BaZrN2 [I-42d, #122] by SOGGA → calculated smallest direct gap 2.176 eV [measured: BaZrN2 (P4/nmm): smallest direct gap = 1.99 eV (298 K, diffuse reflectance)]
delafossite LaCuO2 [R-3m], +1.2% biaxial strain in the (0001) plane by DD-r2SCANH → calculated smallest direct gap 4.771 eV
NbS2IBr [P-1, #2] by r2SCAN+D3(BJ) → calculated smallest direct gap 1.622 eV
ordered BiClI1.5Br0.5 [P1, #1] by r2SCAN+D3(BJ) → calculated smallest direct gap 2.775 eV
Na2GeN2 [I4/mmm, #139], (100) biaxial strain, ε = -0.75% by GLLB-SC → calculated smallest direct gap 2.205 eV
wurtzite indium monophosphide by DFT-PBEsol → calculated smallest direct gap 0.633 eV [measured: InP (P63mc): band gap = 1.42 eV (nanostructure, 300 K, photoluminescence)]
OsSi4P4 [P1, #1] by DFT-PBEsol → calculated smallest direct gap 1.734 eV
InAl5As3P3 [P3m1, #156], -3% (0001) biaxial strain, out-of-plane dimension fixed by DFT-HSE06 → calculated smallest direct gap 2.104 eV, energy relative to the unstrained cell 26.25 meV/atom, mean in-plane stress, positive in tension -6.619 GPa
NaYSe2 [P-3m1] by DD-PBE0 → calculated smallest direct gap 3.665 eV
Cs2NaAsBr6 [Fm-3m] by DFT-HSE06 → calculated smallest direct gap 3.438 eV
ScSbO3 [R3m, #160] by DFT-HSE06 → calculated smallest direct gap 4.781 eV
wurtzite cadmium monosulfide [P63mc, #186], under uniaxial strain of +2% in the [11-20] direction by TASK → calculated smallest direct gap 2.677 eV [measured: unstrained CdS (P63mc): band gap = 2.42 eV]
Sr3Ca3SnS8 [R-3m, #166], under uniaxial strain of -3% in the [11-20] direction by OFR2 → calculated smallest direct gap 1.139 eV
ordered Hf0.5Zr0.5S2 [P-3m1, #164], (0001) biaxial strain, ε = +0.75% by B3PW91 → calculated smallest direct gap 2.699 eV
ordered Sn0.5Ge0.5O2 [I-4m2, #119], (001) biaxial strain, ε = -1% by r2SCAN0 → calculated smallest direct gap 4.994 eV
strontium thioaluminate (SrAl2S4) [I422, #97], (110) biaxial strain, ε = +0.8% by GW (G0W0@r2SCAN) → calculated smallest direct gap 5.790 eV
ordered Zn0.6Mg0.4S0.2Te0.8 [R3m, #160] by r2SCAN+rVV10 → calculated smallest direct gap 0.865 eV
LiSi2As3 [Imm2, #44] by DFT-HSE06 → calculated smallest direct gap 0.682 eV, shear modulus (Hill average) 32.32 GPa, Young's modulus (Hill average) 81.78 GPa, Poisson's ratio (Hill average) 0.265, longitudinal speed of sound in a polycrystal 5.216 km/s, transverse speed of sound in a polycrystal 2.949 km/s
ordered Sn0.5Ge0.5S0.25Te0.75 [R3m, #160], (0001) biaxial strain, ε = +3% by PBE0 → calculated smallest direct gap 1.310 eV
Li2H6PtO6 [P-3, #147], (0001) biaxial strain, ε = -0.75% by HSE06+D3 → calculated smallest direct gap 4.634 eV, energy relative to the unstrained cell 0.537 meV/atom, mean in-plane stress, positive in tension -1.007 GPa
In3BN4 [P-43m, #215], at 6 gigapascals by DFT-HSE06 → calculated smallest direct gap 1.538 eV
NaMgAs [F-43m, #216] by DFT-HSE06 → calculated smallest direct gap 1.714 eV
ordered Sr0.75Ca0.25Br2 [I4/mmm, #139] by B1WC → calculated smallest direct gap 5.112 eV
Ag4S3O3 [P1, #1], at 2.5 gigapascals by M11 (remark: doubtful) → calculated smallest direct gap 5.271 eV
YSeO [Cmce, #64] by ωB97X → calculated smallest direct gap 6.938 eV
MgZnSe2 [Pmn21] by RS-DDH → calculated smallest direct gap 3.246 eV
GaAlPBi [Pmm2, #25], in the GaAlPSb lattice by rMGGAC → calculated smallest direct gap 0.622 eV
In3AlAs2Sb2 [P3m1], at 6 GPa by DFT-HSE06 → calculated smallest direct gap 0.203 eV
ordered Sc0.5Al0.5BN2 [Pm, #6] by evGW@r2SCAN → calculated smallest direct gap 4.172 eV
CdSbP [I212121] by DFT-HSE06 → calculated smallest direct gap 1.460 eV
ZnIn2SnO6 [R3], +1.2% uniaxial strain along [0001] by PBEsol+D3 → calculated smallest direct gap 1.117 eV
SnGeSi [C2/m, #12], (100) biaxial strain, ε = -2.4% by DFT-HSE06 → calculated smallest direct gap 0.782 eV, energy relative to the unstrained cell 14.35 meV/atom, mean in-plane stress, positive in tension -3.855 GPa